r2SCAN+D3(BJ) predicts that W2MoReS8 (P-6m2) has a lattice constant a of 3.180 Å, a lattice constant c of 24.55 Å, a density of 6.997 g/cm³, a mean distance to the nearest neighbour of 2.400 Å, a shortest distance from Mo to its first shell of neighbours of 2.403 Å and a longest distance from Mo to its first shell of neighbours of 2.403 Å.
DFT-PBE predicts that ordered Cd₀.₈Zn₀.₂Se₀.₈Te₀.₂ (R3m, rhombohedral) (+1% uniaxial strain along [0001]) has a lattice constant a of 4.362 Å, a lattice constant c of 54.41 Å, a density of 5.326 g/cm³, a mean distance to the nearest neighbour of 2.650 Å, a shortest distance from Cd to its first shell of neighbours of 2.678 Å and a longest distance from Cd to its first shell of neighbours of 2.861 Å.
DFT-PBE gives ordered Mg₀.₅Zn₀.₅O (P3m1, trigonal) (at 5 GPa) a lattice constant a of 3.264 Å, a lattice constant c of 5.125 Å, a density of 4.273 g/cm³, a mean distance to the nearest neighbour of 1.970 Å, a shortest distance from Mg to its first shell of neighbours of 1.960 Å and a longest distance from Mg to its first shell of neighbours of 1.978 Å.
DFT-PBE predicts that ordered MgS₀.₈₇₅Se₀.₁₂₅ (P3m1, trigonal) has a lattice constant a of 4.056 Å, a lattice constant c of 26.40 Å, a density of 2.197 g/cm³, a mean distance to the nearest neighbour of 2.471 Å, a shortest distance from Mg to its first shell of neighbours of 2.460 Å and a longest distance from Mg to its first shell of neighbours of 2.595 Å.
DFT-PBEsol predicts that HfTi2IrSi4 (Pm) (+1.5% biaxial strain in the (001) plane) has a lattice constant a of 5.051 Å, a lattice constant b of 3.836 Å, a lattice constant c of 6.169 Å, a density of 8.042 g/cm³, a mean distance to the nearest neighbour of 2.521 Å and a shortest distance from Ti to its first shell of neighbours of 2.513 Å.
PBE+D3(BJ) predicts that niobium molybdenum sulfide (NbMoS₄) (P6̄m2, hexagonal) (+0.5% uniaxial strain along [1-100]) has a lattice constant a of 3.233 Å, a lattice constant c of 11.95 Å, a density of 4.881 g/cm³, a mean distance to the nearest neighbour of 2.432 Å, a shortest distance from S to its first shell of neighbours of 2.414 Å and a longest distance from S to its first shell of neighbours of 2.452 Å.
PBE+D3(BJ) gives ordered MoSSe₀.₂₅Te₀.₇₅ (Cm, monoclinic) (+1.6% biaxial strain in the (100) plane) a lattice constant a of 26.30 Å, a lattice constant b of 3.341 Å, a lattice constant c of 5.771 Å, a density of 6.533 g/cm³, a mean distance to the nearest neighbour of 2.501 Å and a shortest distance from Te to its first shell of neighbours of 2.693 Å.
DFT-PBE gives RuNi₂Cu intermetallic (P6̄m2, hexagonal) a lattice constant a of 2.603 Å, a lattice constant c of 8.220 Å, a density of 9.709 g/cm³ and a mean distance to the nearest neighbour of 2.545 Å.
Measurements on unstrained SnO2 (rutile, P42/mnm) find a = 4.74, c = 3.19 Å. Measurements on unstrained SnO2 (tetragonal, P42/mnm) find a density of 6.95 g/cm³ (293 K). DFT-PBE gives tetragonal rutile tin(IV) oxide (+1% biaxial strain in the (001) plane) a lattice constant a of 4.881 Å, a lattice constant c of 3.221 Å, a density of 6.523 g/cm³, a mean distance to the nearest neighbour of 2.091 Å, a shortest distance from Sn to its first shell of neighbours of 2.091 Å and a longest distance from Sn to its first shell of neighbours of 2.117 Å.
DFT-r2SCAN gives MoW2O9 (Cmmm) a lattice constant a of 7.383 Å, a lattice constant b of 12.78 Å, a lattice constant c of 3.795 Å, a density of 5.638 g/cm³, a mean distance to the nearest neighbour of 1.898 Å and a shortest distance from Mo to its first shell of neighbours of 1.897 Å.
DFT-PBEsol predicts that GeSi₂ (P3m1, trigonal) (-3% uniaxial strain along [0001]) has a lattice constant a of 3.925 Å, a lattice constant c of 9.262 Å, a density of 3.462 g/cm³, a mean distance to the nearest neighbour of 2.350 Å, a shortest distance from Ge to its first shell of neighbours of 2.364 Å and a longest distance from Ge to its first shell of neighbours of 2.389 Å.
DFT-PBEsol gives scandium indium aluminum nitride (ScInAlN₃) (Imm2, orthorhombic) (-0.5% uniaxial strain along [001]) a lattice constant a of 3.102 Å, a lattice constant b of 4.479 Å, a lattice constant c of 9.256 Å, a density of 5.908 g/cm³, a mean distance to the nearest neighbour of 2.122 Å and a shortest distance from Sc to its first shell of neighbours of 2.138 Å.
DFT-r2SCAN gives strontium hafnium tin oxide (Sr₃Hf₂SnO₉) (P4/mmm, tetragonal) (at 7.5 GPa) a lattice constant a of 4.045 Å, a lattice constant c of 12.09 Å, a density of 7.408 g/cm³, a mean distance to the nearest neighbour of 2.181 Å, a shortest distance from Sn to its first shell of neighbours of 1.996 Å and a longest distance from Sn to its first shell of neighbours of 2.023 Å.
DFT-PBEsol predicts that zirconium vanadium nitride (ZrVN₂) (R3̄m, rhombohedral) (at 6 GPa) has a lattice constant a of 3.068 Å, a lattice constant c of 14.60 Å, a density of 7.124 g/cm³ and a mean distance to the nearest neighbour of 2.121 Å.
DFT-PBEsol predicts that Ti₂Nb₂CN₃ (Pmmm, orthorhombic) (-1% uniaxial strain along [010]) has a lattice constant a of 3.061 Å, a lattice constant b of 4.269 Å, a lattice constant c of 6.147 Å, a density of 6.936 g/cm³, a mean distance to the nearest neighbour of 2.135 Å and a shortest distance from C to its first shell of neighbours of 2.135 Å.
DFT-r2SCAN predicts that hafnium vanadium carbide (HfV₄C₃) (P6₃/mmc, hexagonal) (at 2.5 GPa) has a lattice constant a of 2.932 Å, a lattice constant c of 23.76 Å, a density of 7.854 g/cm³, a mean distance to the nearest neighbour of 2.146 Å, a shortest distance from C to its first shell of neighbours of 1.996 Å and a longest distance from C to its first shell of neighbours of 2.088 Å.
PBE+D3(BJ) gives PbSiP₂ (P3m1, trigonal) (-1.5% biaxial strain in the (0001) plane) a lattice constant a of 3.664 Å, a lattice constant c of 8.484 Å, a density of 5.003 g/cm³, a mean distance to the nearest neighbour of 2.338 Å, a shortest distance from Si to its first shell of neighbours of 2.203 Å and a longest distance from Si to its first shell of neighbours of 2.320 Å.
DFT-PBEsol predicts that ordered Hf₀.₂₅Zr₀.₂₅Ti₀.₅O₂ (Pmm2, orthorhombic) (+1.2% uniaxial strain along [001]) has a lattice constant a of 3.859 Å, a lattice constant b of 3.876 Å, a lattice constant c of 10.22 Å, a density of 5.362 g/cm³, a mean distance to the nearest neighbour of 1.982 Å and a shortest distance from O to its first shell of neighbours of 1.942 Å.
rev-vdW-DF2 gives SnSi₂CGe₂ (P3m1, trigonal) (at 8 GPa) a lattice constant a of 3.079 Å, a lattice constant c of 12.13 Å, a density of 5.535 g/cm³, a mean distance to the nearest neighbour of 2.213 Å, a shortest distance from Si to its first shell of neighbours of 1.836 Å and a longest distance from Si to its first shell of neighbours of 2.444 Å.
DFT-r2SCAN gives Ga2AlAs2Sb (Imm2) (-0.75% uniaxial strain along [100]) a lattice constant a of 4.097 Å, a lattice constant b of 4.132 Å, a lattice constant c of 17.54 Å, a density of 4.899 g/cm³, a mean distance to the nearest neighbour of 2.498 Å and a shortest distance from Ga to its first shell of neighbours of 2.475 Å.
PBE+U predicts that rubidium vanadium chromium fluoride (Rb₂VCrF₈) (P2/c, monoclinic) has a lattice constant a of 7.689 Å, a lattice constant b of 6.528 Å, a lattice constant c of 10.88 Å and a β of the conventional cell of 135.0 °.
As measured, Ti (P6/mmm) has a = 4.613, c = 2.825 Å (5.7 K, X-ray diffraction). As measured, Ti (α, hexagonal, P63/mmc) has a density of 4.5 g/cm³. DFT-PBEsol gives Ti (titanium) (P6/mmm, hexagonal) a lattice constant a of 4.516 Å, a lattice constant c of 2.799 Å, a density of 4.823 g/cm³, a mean distance to the nearest neighbour of 2.671 Å and a shortest distance from Ti to another atom of 2.607 Å.
DFT-r2SCAN predicts that CuAu-I ordered In₀.₅Ga₀.₅As (P4̄m2, tetragonal) has a lattice constant a of 4.154 Å, a lattice constant c of 5.918 Å, a density of 5.436 g/cm³, a mean distance to the nearest neighbour of 2.518 Å, a shortest distance from In to its first shell of neighbours of 2.620 Å and a longest distance from In to its first shell of neighbours of 2.620 Å.
DFT-PBE predicts that ordered Si₂.₅Ge₀.₅N₄ (Pm, monoclinic) (+0.75% biaxial strain in the (001) plane) has a lattice constant a of 7.777 Å, a lattice constant b of 2.977 Å, a lattice constant c of 7.724 Å, a density of 3.490 g/cm³, a mean distance to the nearest neighbour of 1.753 Å and a shortest distance from Si to its first shell of neighbours of 1.725 Å.